Computed values

Calculations on hexagonal lanthanum chloride (at 6 GPa) with r2SCAN meta-GGA yield a cell volume per atom of 23.6 Å3/atom.
With MACE-MPA-0 (machine-learned potential), we obtain for Si3Se2O4 [C2] an E_form of -1.90 eV atom⁻¹.
Calculations on a sheet of TiSTe (strained +1% along both in-plane axes) with PBE+SOC yield a work function of 5.02 eV.
Calculations on Si₂GeN₄ [P2₁/m] (ε_[010] = +2%, uniaxial) with PET-OMAD-S+D3(BJ) (machine-learned potential) (remark: without LO-TO splitting) yield a highest phonon wavenumber at q = 0 (without LO–TO splitting) of 1001 cm⁻¹.
With MACE-MPA-0 (machine-learned potential), we obtain for cubic hafnium oxide (remark: without LO-TO splitting) a highest phonon wavenumber at q = 0 (without LO–TO splitting) of 575 cm⁻¹. In experiments on HfO2 (P21/c), the highest zone-centre phonon is 773 cm⁻¹ (Raman scattering).
With PET-OMat-S (machine-learned potential), we obtain for Li₂CO₃ (lithium carbonate) [C2/c] a cell volume per atom of 9.1 Å3/atom. As measured, Li2CO3 (C2/c) has a volume of 9.73 Å³/atom (diffraction).
With GW (G₀W₀@LDA), we obtain for GaBP₂ [P3m1] a computed VBM–CBM gap of 1.11 eV.
With r2SCAN meta-GGA, we obtain for La₂Ni₂In [P4/mbm] a N(E) within ~0.2 eV of EF of 0.663 states/eV per atom.
Calculations on InGaAl₂O₆ [R3] (at 2.5 GPa) with DFT (PBEsol) yield a volume strain εV of -1.168 %.
Calculations on InGaAlN₃ [Cm] with PET-MAD-S 1.6 (machine-learned potential) yield a bulk modulus K of 178 GPa.
Calculations on In₃PAsSb [Imm2] with PET-OMat-S (machine-learned potential) yield an E_form of -0.16 eV atom⁻¹.
With optB88-vdW, we obtain for NaMn₂InSe₄ [I-42m] a cell volume per atom of 27.7 Å3/atom.
With DFT (PBE), we obtain for Ge₇C [P-43m] (under biaxial strain of +3% in the (001) plane, other dimensions fixed) a N(E) within ~0.2 eV of EF of 0.118 states/eV per atom.
With r2SCAN meta-GGA, we obtain for Hf₂TiC₃ [I4/mmm] a N(E) within ~0.2 eV of EF of 0.123 states/eV per atom.
Calculations on RuPdGe₂ [P2₁] with DFT (PBEsol) yield a lattice parameter along the a axis of 4.837 Å, a unit cell dimension b of 4.867 Å, a lattice parameter c of 4.901 Å, a density of 10.16 g cm⁻³, an average nearest-neighbour interatomic distance of 2.496 Å and an angle β between the conventional lattice vectors a and c of 91.51 °.
With r2SCAN meta-GGA, we obtain for monoclinic wolframite scandium niobate (-1% biaxial strain parallel to (001)) a computed direct gap Eg,dir of 4.046 eV. In the lab, ScNbO4 (P2/c) shows an optical gap of 4.8 eV (from a fit with excitons, not a Tauc plot, at room temperature, by diffuse reflectance, on a powder).
With PET-OMat-S (machine-learned potential), we obtain for TaNbP₂ [Imm2] (-1% biaxial strain parallel to (010)) a cell volume per atom of 15.9 Å3/atom.
With DFT (PBEsol), we obtain for SrAgMnAs₂ [I-4m2] (lattice parameters set to SrCuMnAs₂ values) a net magnetic moment μ of 0.77 μB per atom.
With TPSS, we obtain for tetragonal silver niobate a computed direct gap Eg,dir of 0.858 eV. In experiments on AgNbO3 (Pbcm), the optical gap is 2.8 eV (roughly, at an unstated temperature, by optical absorption, on a polycrystal).
With DFT (PBEsol), we obtain for InBAsSb [R3m] a cell volume per atom of 20.8 Å3/atom.
With EAM (force field), we obtain for TaW [Cmmm] (-2.4% biaxial strain parallel to (100)) (remark: without LO-TO splitting) a highest phonon wavenumber at q = 0 (without LO–TO splitting) of 205 cm⁻¹.
Calculations on Cd₂MoSiO₆ [Fm-3m] with MACE-MPA-0 (machine-learned potential) yield a bulk modulus K of 196 GPa.
With DFT (PBEsol), we obtain for CuGaO₂ (copper gallium oxide) [P-6m2] a mean magnitude of the group velocity on the Fermi surface of 2.803 10⁵ m/s and a spin polarization near EF of -37.72 %.
Calculations on MgZnO₂ [Pmn2₁] with PBEsol+U yield a cell volume per atom of 11.5 Å3/atom.